Calculated properties

GGA-PBEsol predicts that monoclinic Ag2Te2S [C2/m, no. 12] (uniaxial strain ε = -3% along [010]) has a N(E) within ~0.2 eV of EF of 0.409 states/eV per atom, an elastic strain energy of 1.109 meV/atom and a tension-positive uniaxial stress of -0.601 GPa.
LDA predicts that orthorhombic C2N2Se3 [Pnma, no. 62] has a cell volume per atom of 19 A^3/atom. Experimentally, C2N2Se3 (Pnma) has a volume of 21.99 Å³/atom (diffraction).
PET-OMAD-S (machine-learned potential) predicts that 36H-SiC [P3m1, no. 156] (uniaxial strain ε = +4.5% along [0001]) has a cell volume per atom of 11 A^3/atom. As measured, unstrained SiC (P3m1) has a volume of 10.33 Å³/atom (diffraction).
MACE-MPA-0 (machine-learned potential) gives orthorhombic CuAu5In2 [Pmm2, no. 25] (+2% (010) biaxial strain, out-of-plane dimension fixed) an elastic strain energy of 8.870 meV/atom and an average in-plane stress (σxx + σyy)/2 (tensile > 0) of 3.573 GPa.
r²SCAN predicts that tetragonal Ca3W2N6 [I4/mmm, no. 139] has a cell volume per atom of 14 A^3/atom.
HSE06+D3(BJ) predicts that monoclinic InNbS3 [P21/m, no. 11] ((100) plane strained biaxially by +1%) has a theoretical VBM–CBM gap of 0.0 eV.
PET-OMat-S (machine-learned potential) gives Ti3Nb [Pmmn] a cell volume per atom of 18 A^3/atom.
r²SCAN gives tetragonal Ti4TaGe5 [P4/mmm, no. 123] a R(589 nm) of 64.66 %, a RI at 589 nm of 2.735, an extinction coefficient k at 589 nm of 4.123 and an extinction coefficient k at 193 nm of 2.773.
GGA-PBEsol gives monoclinic Sc2NaInSe4 [P2/m, no. 10] a formation energy of -1.4 eV atom⁻¹.
r²SCAN predicts that orthorhombic Au6InSn [Cmmm, no. 65] has a longest Sn–X distance (X = first-shell neighbor) of 2.990 Å.
r2SCAN+D3(BJ) predicts that triclinic C18H10F2N2O4 [P-1, no. 2] (at 3 gigapascals) (remark: doubtful: two programs disagree under rVV10) has a minimum distance from F to its nearest neighbors of 1.340 Å and a longest F–X distance (X = first-shell neighbor) of 1.340 Å.
GGA-PBEsol gives tetragonal Cd2SeTe [P-4m2, no. 115] (uniaxial strain ε = +2% along [100]) (remark: without LO-TO splitting) an ω_max(Γ) of 169 cm⁻¹.
r²SCAN predicts that tetragonal Cu8Sn [I4/mmm, no. 139] has a c33 of 179.3 GPa, a c44 of 70.98 GPa, a Poisson's ratio νH in the Hill approximation of 0.360, an isotropic aggregate VP of 4.710 km s⁻¹, a S-wave velocity of the polycrystalline material of 2.200 km s⁻¹ and a Debye temperature derived from elastic moduli of 317.1 K.
GGA-PBEsol gives RbAsH4 [C2] a cell volume per atom of 17 A^3/atom.
rMS-RPBEl predicts that orthorhombic UVC2 [Pnma, no. 62] (uniaxial strain ε = +2.25% along [001]) has a N(E) within ~0.4 eV of EF of 0.950 states/eV per atom.
r²SCAN gives trigonal CdZn5S5Se [P3m1, no. 156] (remark: without LO-TO splitting) an ω_max(Γ) of 346 cm⁻¹.
GGA-PBEsol predicts that tetragonal CoNi3Cu3 [I4mm, no. 107] (remark: doubtful) has a net magnetic moment μ of 0.4 Bohr magnetons per atom.
r²SCAN predicts that Ir5CoAl4 [P4/mmm] (remark: doubtful: it includes the strain energy of another functional's geometry) has a formation energy of -0.8 eV atom⁻¹.
r2SCANh predicts that pyrite-type GeN2 (uniaxial strain ε = -3% along [111]) has a theoretical minimum direct band gap of 4.589 eV and a median optical excitation energy of 10.13 eV.
r²SCAN predicts that rhombohedral Ga3AlNAs3 [R3m, no. 160] has a unit cell dimension a of 3.832 Å, a c-axis length of 37.56 Å, a ρ of 4.954 g/cc and a ⟨dNN⟩ of 2.266 Å.
SevenNet-l3i5 (machine-learned potential) predicts that tetragonal Ba3Tb2O5Cl2 [I4/mmm, no. 139] ((110) plane strained biaxially by +2.4%) has a cell volume per atom of 22 A^3/atom.
mBEEF gives tetragonal Ag2CoSiTe4 [I-42m, no. 121] ((001) plane strained biaxially by +0.8%) a N(E) within ~0.2 eV of EF of 0.191 states/eV per atom, a spin polarization near the Fermi level of -87.61 % and a maximum local spin moment of 2.303 μB.
HSE06 gives trigonal AgAlS2 [P3m1, no. 156] a theoretical minimum direct band gap of 2.958 eV. As measured, AgAlS2 (I-42d) has a band gap of 3.19 eV (the energy of the direct band-edge exciton, at 300 K, by thermoreflectance spectroscopy, on a single crystal).
LDA gives rhombohedral N [R-3c, no. 167] (remark: doubtful: the pseudopotential, basis or grid may have caused an error) a theoretical minimum direct band gap of 7.125 eV. In experiments on N2 (Pa-3), the optical gap is 8.5 eV (film, 6 K, VUV absorption).